Computed values

| crystal | symmetry | system | functional | remark | volume [Å³/atom] | experimental value |
|---|---|---|---|---|---|---|
| tetragonal WTeO6 | P4cc, No. 103 | - | DFT-r2SCAN | - | 13.1 | - |
| Cd2ZnSeTe2 | P3m1 | -1.6% biaxial strain in the (10-10) plane | Stillinger-Weber (force field) | - | 29.2 | - |
| Pb4SSe3 | P4/mmm | -3% uniaxial strain along [001] | DFT-r2SCAN | - | 28.1 | - |
| tetragonal Mg2FeVO6 | P4/mmm, No. 123 | - | DFT-PBEsol | - | 10.1 | - |
| tetragonal ZrFe4P2 | P4_2/mnm, No. 136 | - | DFT-PBE | - | 12.2 | - |
| cubic Mn (manganese metal) | Fm-3m, No. 225 | - | DFT-r2SCAN | - | 10.5 | Mn (I-43m): volume 12.20 Å³/atom (diffraction) |
| monoclinic Ni3Cu3Sn2 | Pm, No. 6 | -3% uniaxial strain along [001] | MACE-MPA-0 (machine-learned potential) | - | 13.4 | - |
| monoclinic CuGaTe2 (copper gallium telluride) | C2/m, No. 12 | - | DFT-PBE | doubtful: it relaxed to a cell whose proportions differ from the given one's by over 8% | 23.0 | - |
| trigonal ZrTiVN3 | P3m1, No. 156 | -1% biaxial strain in the (11-20) plane | MACE-MPA-0 (machine-learned potential) | - | 10.0 | - |
| orthorhombic HfTiZr2S8 | C222, No. 21 | - | AM05 | - | 21.9 | - |
| orthorhombic ordered GaTe0.5S0.5 | Ima2, No. 46 | - | DFT-PBEsol | - | 23.4 | - |
| trigonal AuInS2 | P3m1, No. 156 | - | DFT-PBEsol | - | 24.3 | - |